Calculated properties

DFT (LDA) predicts that an atomically thin sheet of CoIrCl$_6$ has a calculated direct gap E$_g$,dir of 1.094 eV. DFT (LDA) gives orthorhombic ordered InTe$_{0.5}$S$_{0.5}$ (Fmmm) (biaxial ε$_∥$ = +2%, (100) plane) (remark: doubtful: the gap is so narrow that the bands may be crossed or inverted) a calculated direct gap E$_g$,dir of 0.027 eV. DFT-PBEsol predicts that trigonal In$_3$GaAl$_2$N$_6$ (P3m1) ((11$\bar{2}$0)-plane biaxial strain: +2.4%, cell clamped out of plane) has a calculated direct gap E$_g$,dir of 0.325 eV. WC predicts that spinel CdIn$_2$O$_4$ (under uniaxial strain of +1.5% in the [110] direction) has a calculated direct gap E$_g$,dir of 0.921 eV. WC predicts that HfO2 (P42/nmc) (+2.4% uniaxial strain along [001]) has a calculated direct gap E$_g$,dir of 4.616 eV. When unstrained HfO2 (monoclinic, P21/c) is measured, the smallest direct gap is 5.61 eV (powder, 300 K, diffuse reflectance). optB88-vdW predicts that cubic RbPb$_2$O$_6$I (Fm$\bar{3}$m) has a calculated direct gap E$_g$,dir of 1.878 eV. HSE06@PBE gives monoclinic Ge$_4$OS$_3$ (Pm) (under uniaxial strain of -2.4% in the [010] direction) a calculated direct gap E$_g$,dir of 2.074 eV. DFT-r2SCAN predicts that rock-salt AgCl (Fm-3m) (+3% biaxial strain in the (110) plane, other dimensions held) has a calculated direct gap E$_g$,dir of 3.448 eV. Experiment gives unstrained AgCl (Fm-3m) a smallest direct gap of 5.1 eV (roughly, at an unstated temperature, from the absorption edge). HSE06@PBE predicts that hexagonal BN (P$\bar{6}$m2) (under uniaxial strain of -1% in the [11$\bar{2}$0] direction) has a calculated direct gap E$_g$,dir of 5.860 eV. When BN (hexagonal (h-BN), P63/mmc) is measured, the smallest direct gap is 6.4 eV (film, 300 K, photocurrent spectroscopy). HSE06@PBE predicts that hexagonal Ge$_2$Sb$_2$Te$_5$ (P$\bar{3}$m1) (+3.6% [0001]/[1$\bar{1}$00] shear strain) has a calculated direct gap E$_g$,dir of 0.503 eV. Experiment gives unstrained Ge2Sb2Te5 (hexagonal, P-3m1) an optical gap of 0.5 eV. HSEsol predicts that monoclinic LaScBr$_4$Cl$_2$ (Pm) (under uniaxial strain of +0.75% in the [001] direction) has a calculated direct gap E$_g$,dir of 3.595 eV. DFT-r2SCAN predicts that CsLiAu2Cl6 (I-4m2) (remark: doubtful) has a calculated direct gap E$_g$,dir of 0.619 eV. WC gives InAlSb2 (P3m1) (-1% biaxial strain in the (0001) plane) a calculated direct gap E$_g$,dir of 0.481 eV. DFT-PBEsol gives hexagonal ordered Sc$_{0.75}$Al$_{0.25}$N (P$\bar{6}$m2) a calculated direct gap E$_g$,dir of 1.593 eV. PBE+D3(BJ) predicts that trigonal Cd$_2$HgZnS$_4$ (P3m1) (biaxial ε$_∥$ = +1.6%, (0001) plane) has a calculated direct gap E$_g$,dir of 0.643 eV. DFT (LDA) gives trigonal ordered Mg$_{0.5}$Cd$_{0.5}$Te (P3m1) (biaxial ε$_∥$ = +1.5%, (0001) plane) a calculated direct gap E$_g$,dir of 1.069 eV.